Calculated properties

## Co1 Fe1 Ni6 Pt4 (space group Immm, no. 71)
PBEsol results
net magnetization: 0.86 Bohr magnetons per atom

## Ca1 O5 V2 (space group Pmmn, no. 59), Gd atom occupying a vanadium lattice site, site fraction 1/8
PBEsol results
a: 3.614 Å
unit cell dimension b: 11.32 Å
c-axis lattice parameter: 4.805 Å
mean distance between the dopant and the closest atom: 2.076 Å
change in average atomic volume: 0.137 %

## lutetium scandium oxide (LuScO3) (space group Pnma, no. 62), (100) slab, 8.4 Å thin film
HSE06 results
theoretical electronic band gap: 4.45 eV

## BN (space group P-6m2), Au substituting for B (site 1 of 2), 12.5% Au
rVV10 results
theoretical maximum gap around the Fermi energy: 0.835 eV
theoretical highest occupied to lowest unoccupied eigenvalue gap: 0.000 eV
measured: undoped BN (P-6m2): optical gap = 6.04 eV (deep-UV cryogenic micro-photoluminescence of the exciton)

## Ag3 Bi1 Cd2 O6 (space group C2/m, no. 12)
PBEsol results
mean atomic volume: 15.5 Å3/atom

## S2 Se2 Sn1 Ti1 (space group Imm2, no. 44)
r2SCAN results
a: 7.155 Å
unit cell dimension b: 7.534 Å
c-axis lattice parameter: 10.56 Å

## Bi1 Cu1 Sr1 (space group P-6m2, no. 187)
PET-OMAD-S (machine-learned potential) results
min. optical phonon freq. at Γ (imag. as negative): 58.42 1/cm

## sodium metathioantimonite (NaSbS2), (001) slab, ~11 Å thick
GW (G₀W₀@r2SCAN) results
theoretical electronic band gap: 1.46 eV